Computed values

## CuLi5O8Sb2 [P2]
a learned potential, on a structure that the potential relaxed and DFT didn't results
volume by a learned potential, on a structure that it relaxed and DFT didn't: 9.72 Å³ per atom
formation energy by a learned potential, on a structure that it relaxed and DFT didn't: -1.905 eV per atom
energy above rivals by a learned potential, on a structure that it relaxed and DFT didn't: 48 meV per atom

## Ni3P2 [R32]
a learned potential, on a structure that the potential relaxed and DFT didn't results
volume by a learned potential, on a structure that it relaxed and DFT didn't: 13.13 Å³ per atom
formation energy by a learned potential, on a structure that it relaxed and DFT didn't: -0.383 eV per atom
energy above rivals by a learned potential, on a structure that it relaxed and DFT didn't: 131 meV per atom

## LiPbPt [P6_3/mmc]
a learned potential, on a structure that the potential relaxed and DFT didn't results
volume by a learned potential, on a structure that it relaxed and DFT didn't: 18.14 Å³ per atom
formation energy by a learned potential, on a structure that it relaxed and DFT didn't: -0.357 eV per atom
energy above rivals by a learned potential, on a structure that it relaxed and DFT didn't: 17 meV per atom

## Cs2NiP [Cmcm]
a learned potential, on a structure that the potential relaxed and DFT didn't results
volume by a learned potential, on a structure that it relaxed and DFT didn't: 30.78 Å³ per atom
formation energy by a learned potential, on a structure that it relaxed and DFT didn't: -0.279 eV per atom
energy above rivals by a learned potential, on a structure that it relaxed and DFT didn't: 97 meV per atom

## Ag2O6S3 [C2/c]
a learned potential, on a structure that the potential relaxed and DFT didn't results
volume by a learned potential, on a structure that it relaxed and DFT didn't: 14.80 Å³ per atom
formation energy by a learned potential, on a structure that it relaxed and DFT didn't: -0.907 eV per atom
energy above rivals by a learned potential, on a structure that it relaxed and DFT didn't: 103 meV per atom

## CdPd3Te4 [I-42m]
a learned potential, on a structure that the potential relaxed and DFT didn't results
volume by a learned potential, on a structure that it relaxed and DFT didn't: 22.14 Å³ per atom
formation energy by a learned potential, on a structure that it relaxed and DFT didn't: -0.140 eV per atom
energy above rivals by a learned potential, on a structure that it relaxed and DFT didn't: 286 meV per atom

## Sr2B [P4/mmm]
a learned potential, on a structure that the potential relaxed and DFT didn't results
volume by a learned potential, on a structure that it relaxed and DFT didn't: 38.25 Å³ per atom
formation energy by a learned potential, on a structure that it relaxed and DFT didn't: 0.296 eV per atom
energy above rivals by a learned potential, on a structure that it relaxed and DFT didn't: 488 meV per atom

## Sm2ScCoNiSi3 [Cmc21]
a learned potential, on a structure that the potential relaxed and DFT didn't results
volume by a learned potential, on a structure that it relaxed and DFT didn't: 17.83 Å³ per atom
formation energy by a learned potential, on a structure that it relaxed and DFT didn't: -0.744 eV per atom
energy above rivals by a learned potential, on a structure that it relaxed and DFT didn't: 57 meV per atom

## IrSe5Y2 [P2_1/m]
a learned potential, on a structure that the potential relaxed and DFT didn't results
volume by a learned potential, on a structure that it relaxed and DFT didn't: 23.70 Å³ per atom
formation energy by a learned potential, on a structure that it relaxed and DFT didn't: -1.358 eV per atom
energy above rivals by a learned potential, on a structure that it relaxed and DFT didn't: 167 meV per atom

## Co2Ga4Mn [P4/mmm]
a learned potential, on a structure that the potential relaxed and DFT didn't results
volume by a learned potential, on a structure that it relaxed and DFT didn't: 13.57 Å³ per atom
formation energy by a learned potential, on a structure that it relaxed and DFT didn't: -0.227 eV per atom
energy above rivals by a learned potential, on a structure that it relaxed and DFT didn't: 61 meV per atom

## AlCo4Tl3Y4 [Pmm2]
a learned potential, on a structure that the potential relaxed and DFT didn't results
volume by a learned potential, on a structure that it relaxed and DFT didn't: 20.18 Å³ per atom
formation energy by a learned potential, on a structure that it relaxed and DFT didn't: -0.355 eV per atom
energy above rivals by a learned potential, on a structure that it relaxed and DFT didn't: 70 meV per atom

## AsNbPTa [Pmn2_1]
a learned potential, on a structure that the potential relaxed and DFT didn't results
volume by a learned potential, on a structure that it relaxed and DFT didn't: 16.78 Å³ per atom
formation energy by a learned potential, on a structure that it relaxed and DFT didn't: -0.801 eV per atom
energy above rivals by a learned potential, on a structure that it relaxed and DFT didn't: 122 meV per atom

## Be8LiNi4 [I4/mmm]
a learned potential, on a structure that the potential relaxed and DFT didn't results
volume by a learned potential, on a structure that it relaxed and DFT didn't: 9.24 Å³ per atom
formation energy by a learned potential, on a structure that it relaxed and DFT didn't: -0.185 eV per atom
energy above rivals by a learned potential, on a structure that it relaxed and DFT didn't: 135 meV per atom

## SbSe2 [C2/m]
a learned potential, on a structure that the potential relaxed and DFT didn't results
volume by a learned potential, on a structure that it relaxed and DFT didn't: 25.60 Å³ per atom
formation energy by a learned potential, on a structure that it relaxed and DFT didn't: -0.220 eV per atom
energy above rivals by a learned potential, on a structure that it relaxed and DFT didn't: 17 meV per atom

## AuCs [I4_1md]
a learned potential, on a structure that the potential relaxed and DFT didn't results
volume by a learned potential, on a structure that it relaxed and DFT didn't: 45.10 Å³ per atom
formation energy by a learned potential, on a structure that it relaxed and DFT didn't: -0.102 eV per atom
energy above rivals by a learned potential, on a structure that it relaxed and DFT didn't: 95 meV per atom
observed: AuCs (Pm-3m): volume 38.71 Å³/atom (diffraction)

## HfSi2Zn [Cmcm]
a learned potential, on a structure that the potential relaxed and DFT didn't results
volume by a learned potential, on a structure that it relaxed and DFT didn't: 16.43 Å³ per atom
formation energy by a learned potential, on a structure that it relaxed and DFT didn't: -0.104 eV per atom
energy above rivals by a learned potential, on a structure that it relaxed and DFT didn't: 332 meV per atom